CoGeLa (space group #129) (no spin) was studied in HSE, where its density of states within about 0.4 eV of the Fermi level equals 0.867 states/eV per atom.
Within MS-PBEl, Mo$_{15}$Nb (space group #221) is found to have a density of states within about 0.4 eV of the Fermi level of 0.580 states/eV per atom.
In experiments on Cu4MnSn (F-43m), the ordered moment is 4.7 μB (for Mn, at 22 K, by neutron diffraction). Within GGA-PBEsol, Cu$_{4}$MnSn (space group #160) is found to have a density of states within about 0.4 eV of the Fermi level of 0.281 states/eV per atom and a largest spin moment on one atom of 3.970 μB.
Within GGA-PBEsol, Se$_{5}$TaTe$_{3}$W$_{3}$ (space group #156) is found to have a density of states within about 0.4 eV of the Fermi level of 0.506 states/eV per atom.
Within GGA-PBEsol, IrLa$_{4}$PdSn$_{8}$ (space group #8) is found to have a density of states within about 0.4 eV of the Fermi level of 0.496 states/eV per atom.
Ga$_{2}$Pd$_{3}$SnSr$_{3}$ (space group #38) was studied in GGA-PBEsol, where its density of states within about 0.4 eV of the Fermi level equals 0.493 states/eV per atom.
Within HSE, Cu$_{2}$O$_{3}$Sr (space group #59) (at 20 GPa) is found to have a density of states within about 0.4 eV of the Fermi level of 0.193 states/eV per atom.
Ba$_{3}$Cr$_{2}$O$_{8}$ (space group #166) (+2.25% biaxial strain in the (10-10) plane) was studied in GGA-PBEsol, where its density of states within about 0.4 eV of the Fermi level equals 0.398 states/eV per atom, its spin polarisation near the Fermi level equals 97.99 %, its largest spin moment on one atom equals 0.701 μB, its energy relative to the unstrained cell equals 5.857 meV/atom and its mean in-plane stress, positive in tension equals 2.589 GPa.
V8O15 (space group P-1) (+1.5% uniaxial strain along [010]) was studied in GGA-PBEsol, where its density of states within about 0.4 eV of the Fermi level equals 0.542 states/eV per atom, its spin polarisation near the Fermi level equals 71.56 %, its largest spin moment on one atom equals 1.102 μB, its energy relative to the unstrained cell equals 2.054 meV/atom and its uniaxial stress, positive in tension equals 4.647 GPa.
S$_{3}$Sb$_{4}$ (space group #166) (-0.5% biaxial strain in the (0001) plane) was studied in MS-B86bl, where its density of states within about 0.4 eV of the Fermi level equals 0.112 states/eV per atom.
Co$_{5}$MnTl$_{6}$ (space group #65) (+1% biaxial strain in the (001) plane) was studied in r²SCAN, where its density of states within about 0.4 eV of the Fermi level equals 0.606 states/eV per atom, its spin polarisation near the Fermi level equals -45.03 % and its largest spin moment on one atom equals 4.128 μB.
CoFe$_{2}$Mn$_{3}$ (space group #10) (-1% biaxial strain in the (010) plane) was studied in r²SCAN (remark: doubtful), where its density of states within about 0.4 eV of the Fermi level equals 1.083 states/eV per atom and its largest spin moment on one atom equals 2.497 μB.